{"formula": "Y2SeH4", "sg": "R-3m", "xc": "PBEsol", "formation energy per atom [eV/atom]": -1.05}
{"formula": "LaAg2Sn2", "sg": "I4/mmm", "xc": "PBEsol", "remark": "without LO-TO splitting", "highest phonon wavenumber at q = 0 (without LO–TO splitting) [cm^-1]": 199}
{"formula": "beta-Si3N4", "sg": "P63/m", "case": "-2.25% uniaxial strain along [11-20]", "xc": "PBEsol", "strain energy Es [meV atom⁻¹]": 5.116, "uniaxial normal stress (compression negative) [GPa]": -6.840}
{"formula": "GaPV2O8", "sg": "C2/m", "xc": "r2SCAN", "net spin moment [μ_B/atom]": 0.17}
{"formula": "HgMn3STe3", "sg": "Amm2", "xc": "r2SCAN+rVV10", "remark": "not the ground state", "formation energy per atom [eV/atom]": -0.50}
{"formula": "TaCo2Ga", "sg": "I4/mmm", "xc": "HSE06", "calculated Eg [eV]": 0.00}
{"formula": "defect chalcopyrite CdAl2Se4", "lab value": "band gap = 3.08 eV (13 K, optical energy gap)", "xc": "HSE06", "calculated minimum direct energy gap [eV]": 3.079}
{"formula": "AlGa3Se4F4", "sg": "P3m1", "xc": "PET-MAD-S 1.6+D3(BJ) (machine-learned potential)", "lowest zone-centre optic mode frequency (negative when imaginary) [cm^-1]": 58.93}